Computed values

Crystal, Symmetry, System, measured, Functional, Remark, Theoretical VBM–CBM gap [eV]
2H-MoTe₂, -, "free-standing 2D crystal, 4 ML", "MoTe2 (P63/mmc): optical gap 1.1 eV (nanostructure, 1 layer, absorption spectrum)", HSE06 hybrid DFT, -, 1.3
litharge (PbO), -, -, "band gap 1.8 eV (tetragonal alpha-PbO (litharge), single crystal, reflectivity)", r2SCAN meta-GGA, -, 1.6
(110) chalcopyrite AgGaSe₂ surface, -, 8.4 Å slab, bulk AgGaSe2 (I-42d): band gap 1.83 eV, HSE06@PBE, -, 2.4
RuVO4, P21/c, "(010) surface, 4.8 Å film", -, DFT (PBEsol), -, 0.0
(0001) β-Ge₃N₄ surface, P6₃/m, 4.6 Å slab, -, DFT-LDA, -, 0.5
PtS₂, -, free-standing 2D crystal, -, HSE06@PBE, -, 2.6
LaGaO₃, -, "slab cut parallel to the (100) plane, around 8 Å in thickness", -, PBEsol+D3(BJ), -, 2.5
ordered In₀.₅Ga₀.₅N, P-4m2, -, "In0.5Ga0.5N (alloy, wurtzite, P63mc): band gap 1.75 eV (film, 295 K, optical absorption)", HSE06 hybrid DFT, -, 1.3
YScInN₃, I4mm, -, -, HSE06 hybrid DFT, -, 1.8
(010) NbW₂Mo surface, Imm2, 6.8 Å slab, -, DFT (PBE), -, 0.0
InGaZnO4, R3m, "(11-20) surface, 4.9 Å film", bulk InGaZnO4 (phase not stated): band gap 3.4 eV, HSE06 hybrid DFT, -, 2.7
(11-20) K₂PtSi₂ surface, P-3m1, 11.5 Å slab, -, SCAN, doubtful: the gap is so narrow that the bands may be crossed or inverted, 0.0
Ag, -, "slab cut parallel to the (0001) plane, around 10 Å in thickness", -, RPBE+D3+SOC, -, 0.0
ordered Sc₀.₂₅In₀.₂₅Ga₀.₅N, Pm, -, -, HSE06 hybrid DFT, -, 2.7
GeO2, P6422, -, "GeO2 (rutile, P42/mnm): band gap 4.6 eV (single crystal, spectroscopic ellipsometry)", HSE06+D3(BJ), -, 5.2
(110) beta-SiC surface, -, 4.6 Å layer with hydrogen surface passivation, bulk SiC (F-43m): band gap 2.3 eV, HSE06@PBE, -, 3.7
rock-salt NaCl, Fm-3m, -, band gap 8.8 eV (cubic), DFT (PBE), -, 5.0
(11-20) LiInO₂ surface, R-3m, 9.5 Å slab, "bulk LiInO2 (tetragonal, I41/amd): band gap 4.0 eV (powder, UV-vis diffuse reflectance)", PBE0@PBE, -, 3.9
Janus SnSSe, P3m1, -, "SnSSe (alloy, P-3m1): band gap 1.59 eV (nanostructure, diffuse reflectance)", PBE0@PBE, -, 2.1
In2GaAlAs3P, Cm, "(010) surface, 8.2 Å film", -, PBE0@PBE, -, 2.4
Al8Te2Se3S3, Cm, "sheet, 2 layers", -, SCAN, -, 1.6
ordered Ba₀.₅Sr₀.₅FI, P2₁/m, -, -, DFT (PBE), -, 4.1
Ga₄PN₃, P-43m, -, -, WC, -, 0.0
Si2CN4, Aea2, "(100) surface, 5.5 Å film", -, HSE06@PBE, -, 5.0
ordered In₀.₄Ga₀.₆As, Cm, -, "In0.4Ga0.6As (alloy, F-43m): band gap 0.9 eV (polycrystal, direct, n-type, extrapolated to 0 K, optical absorption)", HSE06 hybrid DFT, -, 0.8
(111) antifluorite Be₂B surface, -, 13.2 Å slab, -, DFT (PBEsol), -, 0.0
GeSc2SeTe3, Imm2, -, -, HSE03, -, 0.8
NaCuO₂, C2/m, -, -, GW (G₀W₀@PBE), -, 2.1
LiAuO, I4/mmm, "(100) surface, 13.8 Å film", -, rev-vdW-DF2, -, 0.0
ordered GeS₀.₅Se₀.₅, P2₁/m, "free-standing 2D crystal, 3 ML", "bulk GeS0.5Se0.5 (alloy, Pnma): band gap 1.28 eV (optical absorption)", GLLB-SC, -, 1.9
ordered MoS₁.₂₅Se₀.₂₅Te₀.₅, Cm, "free-standing 2D crystal, 2 ML", -, PBE0@PBE, -, 1.8
In2AlPAs2, P3m1, "(11-20) surface, 4.2 Å film", -, revPBE, -, 1.8